First-principles data

- B20 CrGe: PBEsol largest site-resolved magnetic moment 0.70 μ_B, μ_0M_s 0.33 T, absolute value of the spin polarization at EF 28 %, magnetic energy difference ΔE = E_other − EFM (lowest-energy other order) 5 meV per magnetic atom
- Gd2OSe2 (space group Pnma, orthorhombic): r2SCAN largest site-resolved magnetic moment 6.87 μ_B, μ_0M_s 0.00 T, magnetic energy difference ΔE = E_other − EFM (lowest-energy other order) -5 meV per magnetic atom
- Fe2Co3Ga (space group P-3m1, trigonal): r2SCAN largest site-resolved magnetic moment 3.00 μ_B, μ_0M_s 1.70 T, absolute value of the spin polarization at EF 65 %, magnetic energy difference ΔE = E_other − EFM (lowest-energy other order) 116 meV per magnetic atom
- Y5Ir2O12 (space group C2/m, monoclinic): r2SCAN+rVV10 largest site-resolved magnetic moment 0.61 μ_B, μ_0M_s 0.00 T, magnetic energy difference ΔE = E_other − EFM (lowest-energy other order) -3 meV per magnetic atom
- MgRu2O6 (space group P42/mnm, tetragonal): r2SCAN largest site-resolved magnetic moment 1.26 μ_B, μ_0M_s 0.00 T, magnetic energy difference ΔE = E_other − EFM (lowest-energy other order) -224 meV per magnetic atom
- EuMoO4 (space group I41/a): r2SCAN+U largest site-resolved magnetic moment 6.50 μ_B, μ_0M_s 0.99 T, absolute value of the spin polarization at EF 100 %, magnetic energy difference ΔE = E_other − EFM (lowest-energy other order) 29 meV per magnetic atom
- Pb16CrTi15O48 (space group I4/mmm, tetragonal): r2SCANh (remark: the magnetic order is undecided) largest site-resolved magnetic moment 1.69 μ_B, μ_0M_s 0.02 T
- NaIrO3 (space group Cmcm): r2SCAN+rVV10 (remark: the magnetic order is undecided) largest site-resolved magnetic moment 0.06 μ_B, μ_0M_s 0.03 T, absolute value of the spin polarization at EF 7 %, magnetic energy difference ΔE = E_other − EFM (lowest-energy other order) 0.0 meV per magnetic atom
- Y2FeCrO6 (space group P21/c, monoclinic): r2SCAN largest site-resolved magnetic moment 3.81 μ_B, μ_0M_s 0.00 T, magnetic energy difference ΔE = E_other − EFM (lowest-energy other order) -133 meV per magnetic atom
- alpha-BiFeO3: r2SCAN largest site-resolved magnetic moment 3.75 μ_B, μ_0M_s 0.00 T, magnetic energy difference ΔE = E_other − EFM (lowest-energy other order) -281 meV per magnetic atom; vs observed: ordered moment 3.9 μB (for Fe, give or take 0.2, including the spin that spreads onto neighbouring oxygen, at 5 K, by inelastic neutron scattering, on a single crystal); BiFeO3 (rhombohedral R3c): saturation magnetisation 0.0149 T (film, 298 K, weak ferromagnetism, maximum field 30 kOe, substrate contribution subtracted, magnetic hysteresis loop)
- Zn15AuO12S4 (space group Cm, monoclinic): r2SCAN (remark: the magnetic order is undecided) largest site-resolved magnetic moment 0.28 μ_B, μ_0M_s 0.03 T, magnetic energy difference ΔE = E_other − EFM (lowest-energy other order) -3 meV per magnetic atom
- Mg2MnWO6 (space group P-1): r2SCAN+U largest site-resolved magnetic moment 4.12 μ_B, μ_0M_s 0.00 T, magnetic energy difference ΔE = E_other − EFM (lowest-energy other order) -2 meV per magnetic atom
- Ni2V4O9 (space group P-1, triclinic): r2SCAN+U largest site-resolved magnetic moment 1.66 μ_B, μ_0M_s 0.00 T, magnetic energy difference ΔE = E_other − EFM (lowest-energy other order) -18 meV per magnetic atom
- Y16CoSe15S16 (space group P1, triclinic): r2SCAN (remark: the magnetic order is undecided) largest site-resolved magnetic moment 1.91 μ_B, μ_0M_s 0.02 T, absolute value of the spin polarization at EF 4 %, magnetic energy difference ΔE = E_other − EFM (lowest-energy other order) 0.0 meV per magnetic atom
- NiRh3 (space group I4/mmm, tetragonal): r2SCAN largest site-resolved magnetic moment 0.96 μ_B, μ_0M_s 0.39 T, absolute value of the spin polarization at EF 32 %, magnetic energy difference ΔE = E_other − EFM (lowest-energy other order) 66 meV per magnetic atom
- Hf4RuCu (space group F-43m): r2SCAN largest site-resolved magnetic moment 0.08 μ_B, μ_0M_s 0.04 T, absolute value of the spin polarization at EF 9 %
- Nb3Co (space group Pm-3n, cubic): r2SCAN (remark: the magnetic order is undecided) largest site-resolved magnetic moment 1.35 μ_B, μ_0M_s 0.00 T, absolute value of the spin polarization at EF 0.00 %, magnetic energy difference ΔE = E_other − EFM (lowest-energy other order) 0.0 meV per magnetic atom
- Nb2Co12P7 (space group P-6, hexagonal): r2SCAN largest site-resolved magnetic moment 1.26 μ_B, μ_0M_s 0.49 T, absolute value of the spin polarization at EF 4 %, magnetic energy difference ΔE = E_other − EFM (lowest-energy other order) 26 meV per magnetic atom
- CaFe2As2 (space group I4/mmm, tetragonal): r2SCAN largest site-resolved magnetic moment 2.80 μ_B, μ_0M_s 0.00 T, absolute value of the spin polarization at EF 0.00 %, magnetic energy difference ΔE = E_other − EFM (lowest-energy other order) -141 meV per magnetic atom; vs observed: ordered moment 0.8 μB (for Fe)
- Ni16Sn15SiO48 (space group R3): r2SCAN+U largest site-resolved magnetic moment 1.72 μ_B, μ_0M_s 0.00 T, magnetic energy difference ΔE = E_other − EFM (lowest-energy other order) -2 meV per magnetic atom
- WFe3Al2 (space group Cmmm, orthorhombic): r2SCAN largest site-resolved magnetic moment 0.86 μ_B, μ_0M_s 0.00 T, absolute value of the spin polarization at EF 0.00 %, magnetic energy difference ΔE = E_other − EFM (lowest-energy other order) -5 meV per magnetic atom
- BaCuO2 (space group Cmcm, orthorhombic): r2SCAN largest site-resolved magnetic moment 0.47 μ_B, μ_0M_s 0.00 T, magnetic energy difference ΔE = E_other − EFM (lowest-energy other order) -72 meV per magnetic atom
- Ti3Cu4 (space group I4/mmm): r2SCAN (remark: the magnetic order is undecided) largest site-resolved magnetic moment 0.37 μ_B, μ_0M_s 0.06 T, absolute value of the spin polarization at EF 11 %, magnetic energy difference ΔE = E_other − EFM (lowest-energy other order) -1 meV per magnetic atom; vs observed: ordered moment 0.17 μB (single crystal, for Ti, 5 K, single-crystal neutron diffraction)
- Gd6Zn23 (space group Fm-3m, cubic): PBEsol largest site-resolved magnetic moment 7.02 μ_B, μ_0M_s 0.00 T, absolute value of the spin polarization at EF 0.00 %, magnetic energy difference ΔE = E_other − EFM (lowest-energy other order) -13 meV per magnetic atom
- C36 MgNi2: r2SCAN (remark: the magnetic order is undecided) largest site-resolved magnetic moment 0.37 μ_B, μ_0M_s 0.17 T, absolute value of the spin polarization at EF 42 %, magnetic energy difference ΔE = E_other − EFM (lowest-energy other order) 0.0 meV per magnetic atom
- CaMn2Ge2 (space group I4/mmm, tetragonal): r2SCAN largest site-resolved magnetic moment 3.68 μ_B, μ_0M_s 0.00 T, absolute value of the spin polarization at EF 0.00 %, magnetic energy difference ΔE = E_other − EFM (lowest-energy other order) -186 meV per magnetic atom; vs observed: ordered moment 2.7 μB (for Mn, roughly, at 2 K, by neutron diffraction)
- LaCr8Ti7F48 (space group R-3, rhombohedral): r2SCAN+U (remark: the magnetic order is undecided) largest site-resolved magnetic moment 2.43 μ_B, μ_0M_s 0.44 T
- Sc7NbW12O48 (space group P1): r2SCAN (remark: the magnetic order is undecided) largest site-resolved magnetic moment 0.74 μ_B, μ_0M_s 0.02 T, magnetic energy difference ΔE = E_other − EFM (lowest-energy other order) 0.0 meV per magnetic atom
- V5Si4 (space group Pnma, orthorhombic): r2SCAN (remark: the magnetic order is undecided) largest site-resolved magnetic moment 1.08 μ_B, μ_0M_s 0.14 T, absolute value of the spin polarization at EF 26 %
- Y16Bi15WO48 (space group R3): r2SCAN (remark: the magnetic order is undecided) largest site-resolved magnetic moment 1.39 μ_B, μ_0M_s 0.03 T, magnetic energy difference ΔE = E_other − EFM (lowest-energy other order) 0.0 meV per magnetic atom
- Ag8MnGa7O16 (space group C2/m, monoclinic): HSE06 largest site-resolved magnetic moment 3.37 μ_B, μ_0M_s 0.12 T
- GdHCl2 (space group P21/m, monoclinic): r2SCAN+rVV10 largest site-resolved magnetic moment 6.82 μ_B, μ_0M_s 0.00 T, magnetic energy difference ΔE = E_other − EFM (lowest-energy other order) -3 meV per magnetic atom